Calculated properties

compound, symmetry, case, theory, result, lab value
rhombohedral perovskite LAO, -, under biaxial strain of -4.5% in the (0001) plane, MACE-MPA-0 (machine-learned potential), volume 10.4 Å³/atom, unstrained LaAlO3 (R-3c): volume = 10.85 Å³/atom (diffraction)
HfMo4, R-3m, -, HSE06 hybrid DFT, bulk modulus 237 GPa, -
VWTiRu, F-43m, -, HSE06 hybrid DFT, density of states within about 0.2 eV of the Fermi level 0.422 states/eV per atom; mean Fermi velocity 5.905 10⁵ m/s, -
WAs2 (tungsten diarsenide), C2/m, -, PET-OMat-S (machine-learned potential), lowest optical phonon at the zone centre (negative if imaginary) 123.6 cm⁻¹, -
GaAl4P2As3, I-4m2, -, HSE06 hybrid DFT, theoretical band gap 2.17 eV, -
Fe2Co, P-3m1, -3% biaxial strain in the (0001) plane, DFT (PBEsol), "density of states within about 0.2 eV of the Fermi level 0.563 states/eV per atom; spin polarisation near the Fermi level -3.29 %; largest spin moment on one atom 2.658 μB; energy relative to the unstrained cell 31.62 meV/atom; mean in-plane stress, positive in tension -15.63 GPa", -
PbMg2ZnSeTe3, Amm2, -, PET-MAD-S 1.6 (machine-learned potential), volume 27.0 Å³/atom, -
Au2Zn3, R-3m, -, PET-MAD-S 1.6 (machine-learned potential), formation energy -0.17 eV/atom, -